{"formula": "CaCd2Sb2", "sg": "P-3m1", "xc": "SCAN", "calculated Eg [eV]": 0.3}
{"formula": "AuInPd2", "sg": "P4/mmm", "xc": "r²SCAN", "heat of formation [eV per atom]": -0.4}
{"formula": "rock-salt AlAs", "sg": "Fm-3m", "xc": "r2SCAN+D3(BJ)", "volume [A^3/atom]": 18, "experimental value": "AlAs (F-43m): volume = 22.67 Å³/atom (diffraction)"}
{"formula": "BaSrCa₂S₄", "sg": "Cmmm", "xc": "GGA-PBEsol", "hole eff. mass (directional harmonic avg.) [m_0]": 0.499, "Voigt–Reuss–Hill shear modulus [GPa]": 33.71, "Hill-averaged Young's modulus [GPa]": 83.80, "highest Gamma-point phonon wavenumber of the calculated cell [cm^-1]": 273.7, "mixing energy relative to BaSr₃S₄ and BaCa₃S₄ in the Cmmm structure [meV per atom]": 32.90, "Poisson's ratio (Hill)": 0.243}
{"formula": "ZrTiZn", "sg": "P4/nmm", "xc": "HSE", "lowest zone-centre optic mode frequency (negative when imaginary) [cm^-1]": 108.3}
{"formula": "NaScTiPbO₆", "sg": "R3", "xc": "PBEsol+U", "remark": "doubtful: it includes the strain energy of another functional's geometry", "mixing energy relative to NaScPb₂O₆ and NaScTi₂O₆ in the R3 structure [meV per atom]": 4.764}
{"formula": "GePtS₂Se₂", "sg": "Imm2", "case": "on the lattice of SnPtS2Se2", "xc": "evGW@r2SCAN", "calculated Eg [eV]": 1.3}
{"formula": "MgCl₂", "sg": "I4̄2d", "xc": "GGA-PBEsol", "lowest zone-centre optic mode frequency (negative when imaginary) [cm^-1]": 49.70, "average high-frequency dielectric constant": 2.316, "mean long-wavelength refractive index": 1.522, "refractive index difference ne − no": 0.008, "experimental value": "MgCl2 (chloromagnesite): refractive index = 1.675 (at 589 nm, single tabulated index)"}
{"formula": "Y₂TiMoO₈", "sg": "I4̄", "xc": "GGA-PBEsol", "average electron effective mass [m_0]": 2.70}
{"formula": "Co₇Ga", "sg": "Fm3̄m", "xc": "PET-OMat-S (machine-learned potential)", "compression modulus [GPa]": 167}
{"formula": "CoNiAs", "sg": "P6̄2m", "xc": "TM", "calculated Eg [eV]": 0.0}
{"formula": "Cd2Mg3ZnO6", "sg": "P1", "xc": "HSE", "lowest zone-centre optic mode frequency (negative when imaginary) [cm^-1]": 80.44}
{"formula": "VO3", "sg": "R-3m", "xc": "MS-PBEl", "electronic DOS in a window of about ±0.4 eV centered on the Fermi energy [states/eV per atom]": 0.571, "maximum atom-resolved spin moment [μB]": 0.000}
{"formula": "wurtzite CdS", "sg": "P6₃mc", "case": "+1.5% shear strain between [0001] and [1-100]", "xc": "HSE", "calculated Eg [eV]": 2.0, "experimental value": "unstrained CdS (P63mc): band gap = 2.4 eV (bulk)"}
{"formula": "CaZn₅P₄", "sg": "P3̄m1", "xc": "HSE", "heat of formation [eV per atom]": -0.5}
{"formula": "YAlO₃", "sg": "Pmc2₁", "xc": "GGA-PBEsol", "Voigt–Reuss–Hill shear modulus [GPa]": 79.85, "Hill-averaged Young's modulus [GPa]": 201.1, "Poisson's ratio (Hill)": 0.259, "longitudinal wave speed cL in a polycrystal [km/s]": 6.999, "transverse sound velocity vt of the polycrystalline aggregate [km/s]": 3.989, "experimental value": "YAlO3 (perovskite structure, Pnma): longitudinal speed of sound = 8.12 km/s (polycrystal), transverse speed of sound = 4.57 km/s (polycrystal)"}
{"formula": "HfTiRu2", "sg": "Fm-3m", "xc": "HSE", "electronic DOS in a window of about ±0.2 eV centered on the Fermi energy [states/eV per atom]": 0.164}
{"formula": "RbCa₂Cl₅", "sg": "Immm", "case": "at 1.5 GPa", "xc": "r²SCAN", "lowest zone-centre optic mode frequency (negative when imaginary) [cm^-1]": 56.88, "average high-frequency dielectric constant": 2.822, "mean long-wavelength refractive index": 1.680}
{"formula": "Hf₂PtS₃Se₃", "sg": "P3m1", "xc": "vdW-DF3-opt2", "heat of formation [eV per atom]": -1.1}
{"formula": "Ta₃W₂Ru", "sg": "P3m1", "xc": "GGA-PBEsol", "electronic DOS in a window of about ±0.2 eV centered on the Fermi energy [states/eV per atom]": 0.505, "Voigt–Reuss–Hill shear modulus [GPa]": 116.9, "Hill-averaged Young's modulus [GPa]": 306.1, "elastic modulus C11 [GPa]": 412.1, "elastic modulus C12 [GPa]": 188.4, "elastic modulus C13 [GPa]": 193.6}
{"formula": "MgVO₂", "sg": "C2/m", "xc": "LC-ωPBE", "compression modulus [GPa]": 181}
{"formula": "IrNi", "sg": "P4/mmm", "xc": "PET-OMAD-S (machine-learned potential)", "compression modulus [GPa]": 282}
{"formula": "In₂Al₃P₅", "sg": "I4̄m2", "case": "at 2 GPa", "xc": "HSE", "lattice constant a [Å]": 3.958, "c [Å]": 28.01, "crystal density [g/cc]": 3.523, "mean NN distance [Å]": 2.409, "smallest first-neighbour distance of phosphorus [Å]": 2.365, "distance from phosphorus to the furthest atom in its first coordination sphere [Å]": 2.511}
{"formula": "PbSnSe2", "sg": "P4/mmm", "case": "+1.6% biaxial strain in the (001) plane", "xc": "PET-OMAD-S (machine-learned potential)", "lowest zone-centre optic mode frequency (negative when imaginary) [cm^-1]": -55.75}
{"formula": "CsMgSbBr₆", "sg": "P312", "case": "at 1.5 GPa", "xc": "HSE", "calculated Eg [eV]": 3.7}
{"formula": "Ba2CaB2Se4S2", "sg": "P-1", "xc": "LDA", "remark": "doubtful: it includes the strain energy of another functional's geometry", "mixing energy relative to Ba₂CaB₂S₆ and Ba₂CaB₂Se₆ in the C2/m structure [meV per atom]": -2.766}
{"formula": "In₂Ga₄AsP₃Sb₂", "sg": "C2", "xc": "GGA-PBEsol", "volume [A^3/atom]": 25}
{"formula": "HfSSe", "sg": "Pmn2₁", "xc": "r2SCAN+D3(BJ)", "lowest zone-centre optic mode frequency (negative when imaginary) [cm^-1]": 15.93}
{"formula": "BaSrAlGa₃O₈", "sg": "P3", "xc": "r2SCAN+D4", "remark": "doubtful: the cell and its end members may not have kept one structure", "mixing energy relative to BaSrAl₄O₈ and BaSrGa₄O₈ in the P3̄1m structure [meV per atom]": 1.089}
{"formula": "NiAs-type PtSn", "sg": "P6₃/mmc", "case": "-0.8% biaxial strain in the (11-20) plane", "xc": "mBEEF", "electronic DOS in a window of about ±0.2 eV centered on the Fermi energy [states/eV per atom]": 0.334, "average electron speed at the Fermi level [10⁵ m/s]": 10.60, "energy difference ΔE with respect to the unstrained lattice [meV per atom]": 1.188, "mean in-plane stress (negative in compression) [GPa]": -1.550}
{"formula": "Rb₃K₃Te₂F₂", "sg": "Fmmm", "xc": "TASK", "average electron effective mass [m_0]": 0.46}
{"formula": "LaHf₂Al₄", "sg": "I4/mmm", "xc": "HSE", "heat of formation [eV per atom]": -0.4}